Simulation summary

intermetallic AlAgZn [P-6m2] / vdW-DF3-opt2 / atomic volume: 16.5 Å³ per atom
LuScN2 [C2/m] / DFT (LDA) (remark: doubtful: it includes the strain energy of another functional's geometry) / formation energy per atom: -2.22 eV atom⁻¹
calcium palladium gold phosphide Ca2PdAuP2 [P-6m2] / MACE-MPA-0 (machine-learned potential) / elastic stiffness coefficient c44: 30.00 GPa / Hill-averaged Poisson ratio: 0.316 / speed of sound (longitudinal, polycrystalline): 4.485 km s⁻¹ / aggregate shear-wave velocity VS: 2.325 km s⁻¹ / elastic Debye temperature θD: 283.4 K
ordered Cd0.5Hg0.25Zn0.25Se [I-4] / Stillinger-Weber (force field) / aggregate shear-wave velocity VS: 2.087 km s⁻¹ / elastic Debye temperature θD: 232.5 K
beryllium magnesium telluride BeMg3Te4 [Cm], uniaxial [010] strain of -1.5% / CAM-B3LYP / computed electronic band gap: 5.91 eV
B19 TiPd [Pmma], under +1.12% shear between [001] and [100] / DFT (r2SCAN) / electronic density of states near the Fermi level (within about 0.2 eV): 1.049 states/eV per atom / avg. Fermi velocity vF: 3.223 10⁵ m/s / strain energy Es: 0.171 meV/atom / shearing stress (τ): 0.363 GPa
intermetallic RhCo2Al4 [R-3m] / AM05 / formation energy per atom: -0.61 eV atom⁻¹
Ba2SiTe4 [P2_1/m] / SCAN+rVV10 / formation energy per atom: -1.20 eV atom⁻¹
titanium nickel silicide TiNi2Si2 [I4/mmm] / RPA@r2SCAN / formation energy per atom: -0.54 eV atom⁻¹
ilmenite-type zinc tin trioxide, biaxial ε∥ = -1.5%, (0001) plane / DD-r2SCANH / computed smallest valence-to-conduction band gap at the same k-point: 4.599 eV; vs experimental value: unstrained ZnSnO3 (R-3): optical gap = 3.7 eV (at an unstated temperature, by optical absorption)
MoVTe4 [P-6m2], -1.5% uniaxial strain along [1-100] / rVV10 / largest local spin magnetic moment μ_spin: 1.032 μB / strain energy Es: 1.685 meV/atom / uniaxial normal stress (compression negative): -1.356 GPa
lead magnesium sulfide Pb2MgS3 [P-3m1] / rev-vdW-DF2 / effective mass of electrons: 0.28 m₀
sodium lanthanum indium telluride NaLa2InTe4 [P2/m] / B3LYP / elastic Debye temperature θD: 165.7 K
rubidium cadmium yttrium fluoride RbCdYF6 [P312] / DFT (r2SCAN) (remark: doubtful: two programs disagree under PBEsol) / unit-cell parameter c: 5.740 Å
burnt lime [P6_3/mmc], ε_biax = +1.5% in the (0001) plane, all other strains zero / DFT (r2SCAN) / total (electronic + ionic) dielectric constant: 13.8; vs experimental value: unstrained CaO (Fm-3m): static permittivity = 11.6
AuP [Imma] / hybrid DFT (HSE06) (remark: doubtful: it includes the strain energy of another functional's geometry) / formation energy per atom: -0.12 eV atom⁻¹
rock-salt PbSe [Fm-3m] / DFT (LDA) (remark: without LO-TO splitting) / highest phonon wavenumber at q = 0 (without LO–TO splitting): 57 cm-1; vs experimental value: zone-centre TO phonon = 5.5 meV (rock-salt)
intermetallic RhPt3 [Pm-3m] / hybrid DFT (HSE06) / electronic density of states near the Fermi level (within about 0.2 eV): 1.386 states/eV per atom / avg. Fermi velocity vF: 3.813 10⁵ m/s
intermetallic SrAu2ZnSn [I-4m2] / PET-MAD-S 1.6 (machine-learned potential) / atomic volume: 23.3 Å³ per atom
calcium chromium oxide Ca2CrO4 [I4/mmm] / LDA+U / magnetic moment: 0.29 μB per atom
intermetallic Mg2ScPd3 [P4/mmm], uniaxial [110] strain of +1.5% / DFT (r2SCAN) (remark: without LO-TO splitting) / highest phonon wavenumber at q = 0 (without LO–TO splitting): 304 cm-1
GaPOS3 [P1], uniaxial [001] strain of -1.2% / hybrid DFT (HSE06) / computed smallest valence-to-conduction band gap at the same k-point: 4.246 eV
ruthenium tungsten aluminum nitride RuW2AlN4 [P3m1] / PET-OMat-S (machine-learned potential) / arithmetic mean of the Voigt and Reuss shear moduli: 57.12 GPa / isotropic Young's modulus in the Voigt–Reuss–Hill (VRH) scheme: 158.2 GPa / elastic stiffness coefficient c11: 265.6 GPa / elastic stiffness coefficient c12: 159.5 GPa / elastic stiffness coefficient c13: 235.3 GPa / elastic stiffness coefficient c33: 454.0 GPa
WC-type niobium(III) nitride, uniaxial [11-20] strain of -3% / hybrid DFT (HSE06) / wavenumber of the lowest-lying optical phonon at the Brillouin zone centre (negative if imaginary): 544.6 cm-1